[DFT (r2SCAN)] LaSbO (P2_1/m): formation enthalpy = -2.5 eV per atom
[DFT (r2SCAN)] Sr3GaN3 (P6_3/m): volume per atom = 19 Å³ per atom; vs measured: volume 19.25 Å³/atom (235 K, diffraction)
[PBE0] AgHf7O16 (P1): formation enthalpy = -3.1 eV per atom
[hybrid DFT (HSE06)] Li16MnFe8B7O32 (C2): theoretical band gap = 2.5 eV